| Compound | Symmetry | Case | experiment | Method | Remark | Result |
|---|---|---|---|---|---|---|
| HgZnCdSe<sub>3</sub> | Cc, #9 | uniaxially strained by -2% along [010] | - | HSE06 | - | calculated smallest direct gap 1.086 eV; energy relative to the unstrained cell 1.936 meV/atom; uniaxial stress, positive in tension -1.145 GPa |
| RhAlI6 | C2 | - | - | rVV10 | - | bulk modulus 20 GPa |
| AlNbO4 | F-43m | - | - | PBEsol | - | volume 24 Å³ per atom |
| TlTaF<sub>6</sub> | Fm-3m, #225 | - | - | HSE06 | - | calculated smallest direct gap 6.242 eV |
| InGaAlN<sub>3</sub> | Cmc2<sub>1</sub>, #36 | - | - | HSE06 | - | calculated smallest direct gap 2.606 eV |
| Au<sub>3</sub>Al<sub>2</sub> | I4/mmm, #139 | - | - | r2SCAN-L | - | density of states within about 0.2 eV of the Fermi level 0.267 states/eV per atom |
| SiC | P-6m2, #187 | under 1 GPa | SiC (R3m) at ambient pressure: volume 10.35 Å³/atom (diffraction) | rev-vdW-DF2 | - | volume 13 Å³ per atom |
| Al2PAs | P-4m2 | at 2 GPa | - | WC | - | calculated band gap 1.1 eV |
| InB<sub>3</sub>As<sub>2</sub>Sb<sub>2</sub> | P-4m2, #115 | fixed InB<sub>3</sub>P<sub>2</sub>Sb<sub>2</sub> cell | - | PET-MAD-S 1.6 (machine-learned potential) | without LO-TO splitting | highest zone-center phonon frequency 679 cm⁻¹ |
| ZnIn<sub>2</sub>TiO<sub>6</sub> | R3, #146 | - | - | r²SCAN | - | static dielectric constant 20 |
| BeZn<sub>3</sub>S<sub>4</sub> | P3m1, #156 | - | - | MGGAC | - | mean electron effective mass 0.26 electron masses |
| SiO2 | C2221 | - | SiO2 (phase not stated): band gap 9.0 eV (indirect) | TASK | - | calculated band gap 8.8 eV |
| Mg<sub>5</sub>S<sub>4</sub>Se | R3m, #160 | - | - | HSE06 | - | calculated band gap 3.7 eV |
| Sr<sub>6</sub>Bi<sub>3</sub>I<sub>2</sub>Br | C2/m, #12 | - | - | PET-OMat-S (machine-learned potential) | - | shear modulus (Hill average) 10.36 GPa; Young's modulus (Hill average) 26.39 GPa; highest zone-centre vibration of the computed cell 124.9 cm⁻¹; energy of mixing from Sr2BiI and Sr2BiBr in the R-3m structure 3.409 meV/atom; Poisson's ratio (Hill average) 0.273; longitudinal speed of sound in a polycrystal 2.580 km/s |
| Hf<sub>2</sub>CS | R-3m, #166 | - | - | PBEsol | - | resistivity times mean free path, ρλ (mean over directions) 19.66 10⁻¹⁶ Ω m²; resistivity times mean free path, ρλ (in the basal plane) 14.59 10⁻¹⁶ Ω m²; energy relative to the P63/mmc structure 101.3 meV/atom; Poisson's ratio (Hill average) 0.248; longitudinal speed of sound in a polycrystal 5.322 km/s; transverse speed of sound in a polycrystal 3.082 km/s |
| Cu<sub>2</sub>Ge | Fm-3m, #225 | - | - | HSE06 | - | volume 15 Å³ per atom |
| YAu3B2 | P6/mmm | on the lattice of YIr3B2 | - | HSE06 | - | calculated band gap 0.0 eV |
| Mg2Zn3STe4 | R3m | +1.5% biaxial strain in the (11-20) plane | - | r²SCAN | - | lattice constant a 4.347 Å; lattice constant c 53.62 Å; density 4.527 g/cm³; mean distance to the nearest neighbour 2.610 Å; shortest distance from S to its first shell of neighbours 2.473 Å; longest distance from S to its first shell of neighbours 2.603 Å |
| ScAu<sub>2</sub>AgGa<sub>2</sub> | P-3m1, #164 | fixed YAu<sub>2</sub>AgGa<sub>2</sub> cell | - | r2SCAN+D3(BJ)+SOC | - | density of states within about 0.2 eV of the Fermi level 0.447 states/eV per atom |
| PtCuAgSb | F-43m | - | - | r²SCAN | - | density 11.97 g/cm³; mean distance to the nearest neighbour 2.802 Å; lattice constant a 6.471 Å; mean distance from the Cu site to its 8 nearest neighbours 2.802 Å |
| 3R-WS2 | R3m | +2.25% shear strain between [11-20] and [0001] | - | vdW-DF-cx | - | lowest optical phonon at the zone centre (negative if imaginary) 293.9 cm⁻¹ |
| chalcopyrite-type ZnGeP<sub>2</sub> | - | sheared by +3.38% between the [100] and [001] axes | unstrained ZnGeP2 (chalcopyrite, I-42d): electronic permittivity 10.07, refractive index 3.09 | r2SCAN+D3(BJ) | - | lowest optical phonon at the zone centre (negative if imaginary) 100.2 cm⁻¹; mean electronic relative permittivity 10.53; long-wavelength refractive index (mean over directions) 3.244 |
| Hf<sub>4</sub>ZnSnN<sub>2</sub> | P-6m2, #187 | - | - | PBEsol | without LO-TO splitting | highest zone-center phonon frequency 541 cm⁻¹ |
| La2Ag3Ga | Cm | - | - | r²SCAN | - | mean distance from the Ga site to its 10 nearest neighbours 3.108 Å |
| Li2AgAuS2 | C2/m | - | - | RPA@r2SCAN | - | energy of mixing from LiAgS and LiAuS in the Cmme structure -13.99 meV/atom |
| Cd<sub>3</sub>ZnS<sub>2</sub>Te<sub>2</sub> | P3m1, #156 | - | - | r²SCAN | - | volume 28 Å³ per atom |
| Pb<sub>2</sub>AlTaO<sub>6</sub> | Fm-3m, #225 | - | - | PBEsol | - | bulk modulus 188 GPa |
| In<sub>2</sub>GaAlAs<sub>4</sub> | P3m1, #156 | - | - | PET-OMat-S (machine-learned potential) | - | mean lattice thermal conductivity at 300 K 13.60 W/(m K); lattice thermal conductivity across the c axis at 300 K 15.62 W/(m K); lattice thermal conductivity along the c axis at 300 K 9.550 W/(m K); mean lattice thermal conductivity at 300 K with a single isotope of each element 13.66 W/(m K) |
| RbHgP | P4/nmm | - | - | r²SCAN | - | calculated band gap 0.0 eV |
| α-Ti | P6<sub>3</sub>/mmc, #194 | +1.5% (10-10) biaxial strain | unstrained Ti (P63/mmc): band gap 0 eV (a metal, no gap) | HSE06 | - | calculated band gap 0.0 eV |
| α-PbO<sub>2</sub> | Pbcn, #60 | uniaxially strained by -1% along [100] | unstrained PbO2 (Pbcn): volume 13.49 Å³/atom (diffraction) | vdW-DF3-opt2 | - | volume 14 Å³ per atom |
| ZnN<sub>2</sub> | C2/m, #12 | - | - | PBEsol | - | formation energy 0.3 eV per atom |